Ir$_2$Co$_3$Rh [No. 25] by MS1 => net moment 1.0 μB per atom
ordered Zr$_{0.75}$Ti$_{0.25}$S$_2$ [No. 215] by HSE06 => calculated band gap 1.5 eV
Ga$_2$Al$_2$N$_3$P [No. 8], +1% uniaxial strain along [001] by r2SCAN => density of states within about 0.2 eV of the Fermi level 0.018 states/eV per atom, energy relative to the unstrained cell 0.826 meV/atom, uniaxial stress, positive in tension 2.118 GPa
MgY$_2$SiO$_6$ [No. 148] by r²SCAN+rVV10 => volume 10 Å³ per atom
manganese(III) iodide [No. 193], spins parallel by BEEF-vdW => volume 41 Å³ per atom
C$_{28}$H$_{24}$N$_2$O$_4$S$_4$ [No. 2], at 1.5 GPa by PET-MAD-S 1.6+D3(BJ) (machine-learned potential) => lowest optical phonon at the zone centre (negative if imaginary) 53.81 cm⁻¹
YLuO3 [Pnma], +3% biaxial strain in the (100) plane by r2SCAN => volume 14 Å³ per atom
lead metastannate [No. 12], -0.75% biaxial strain in the (001) plane by HSE06 => calculated smallest direct gap 3.082 eV [experiment: unstrained PbSnO3 (Fd-3m): band gap = 2.8 eV (powder, UV-vis diffuse reflectance)]
In2Ga3Al3Sb8 [P3m1] by GW (G₀W₀@HSE06) => calculated smallest direct gap 0.923 eV
K$_2$BaSiSe$_4$ [No. 121] by HSE06 => density 3.414 g/cm³, mean distance to the nearest neighbour 2.631 Å, lattice constant a 8.300 Å, lattice constant c 7.901 Å, mean distance from the K site to its 4 nearest neighbours 3.192 Å
ordered Ta$_{0.625}$Nb$_{0.375}$ [No. 123] by SevenNet-l3i5 (machine-learned potential) => elastic constant C44 7.57 GPa, Poisson's ratio (Hill average) 0.462, longitudinal speed of sound in a polycrystal 3.964 km/s, transverse speed of sound in a polycrystal 1.059 km/s, elastic Debye temperature 136.5 K
CrCd3 [Pm-3m] by PBEsol (remark: not the ground state; without LO-TO splitting) => top optical phonon 168 cm⁻¹
Hf$_4$Si$_2$CP [No. 164] by PBEsol => energy of formation -0.8 eV per atom
CuHf [Pm-3m] by PBEsol => energy of formation -0.1 eV per atom
TiMo$_3$Se$_2$Te$_6$ [No. 156] by rev-vdW-DF2 => density of states within about 0.4 eV of the Fermi level 0.333 states/eV per atom
manganese(II) hydride [No. 139], at 15 GPa by r2SCAN (remark: not the ground state) => density of states within about 0.4 eV of the Fermi level 0.344 states/eV per atom, largest spin moment on one atom 2.667 μB
Sc$_2$V$_3$Rh [No. 166] by r²SCAN+D3(BJ)-ATM => energy of formation -0.2 eV per atom
RbAgC2 [P4/mmm] by r2SCAN => bulk modulus 29 GPa
PtFe15 [Pm-3m] by PBEsol => lattice constant a 5.658 Å, density 9.470 g/cm³, mean distance to the nearest neighbour 2.421 Å, shortest distance from Pt to its first shell of neighbours 2.507 Å, longest distance from Pt to its first shell of neighbours 2.829 Å
platinum disulphide [No. 186] by HSE06 => calculated band gap 1.5 eV [experiment: PtS2 (P-3m1): band gap = 0.95 eV]
Cu$_2$HgSiSeTe$_3$ [No. 8], Cm order with 67% unlike pairs by WC => density of states within about 0.4 eV of the Fermi level 0.152 states/eV per atom
Zr2WAl [P4/mmm] by PET-MAD-S 1.6 (machine-learned potential) => volume 19 Å³ per atom
BaSr3O3 [Imm2] by SevenNet-l3i5 (machine-learned potential) => shear modulus (Hill average) 11.42 GPa, Young's modulus (Hill average) 31.40 GPa, highest zone-centre vibration of the computed cell 328.3 cm⁻¹, energy relative to the R3m order 1.603 meV/atom, Poisson's ratio (Hill average) 0.375, longitudinal speed of sound in a polycrystal 3.892 km/s
Lu$_2$Cr$_2$C$_3$ [No. 12], +1.6% biaxial strain in the (100) plane, other dimensions held by PBEsol => energy relative to the unstrained cell 7.250 meV/atom, mean in-plane stress, positive in tension 5.770 GPa
Ti$_2$Sn [No. 194], +3% uniaxial strain along [11-20], other dimensions held by r2SCAN => density of states within about 0.2 eV of the Fermi level 0.520 states/eV per atom, energy relative to the unstrained cell 10.95 meV/atom, uniaxial stress, positive in tension 6.162 GPa
In$_4$GeSb$_2$Se [No. 121] by PET-MAD-S 1.6 (machine-learned potential) => shear modulus (Hill average) 19.01 GPa, Young's modulus (Hill average) 50.07 GPa, elastic constant C11 60.26 GPa, elastic constant C12 37.22 GPa, elastic constant C13 37.66 GPa, elastic constant C33 64.81 GPa
Ti$_2$BiSb$_3$ [No. 42], +1% biaxial strain in the (001) plane by HSEsol => density of states within about 0.2 eV of the Fermi level 0.190 states/eV per atom
ZnTe [P63mc] by HSE06@PBE => calculated band gap 2.1 eV [experiment: ZnTe (F-43m): band gap = 2.26 eV]
CoPtSe$_4$ [No. 13] by r2SCAN => calculated band gap 0.0 eV
K$_2$Ga$_2$As$_3$ [No. 14] by GAM => mean electron mass 0.17 electron masses
ordered MgPt$_2$Al$_{0.5}$Ga$_{1.5}$ [No. 5] by r2SCAN => density of states within about 0.4 eV of the Fermi level 0.339 states/eV per atom, energy relative to the Fmm2 order -0.515 meV/atom
carbon dioxide [No. 136] by evGW0@PBEsol => calculated smallest direct gap 11.46 eV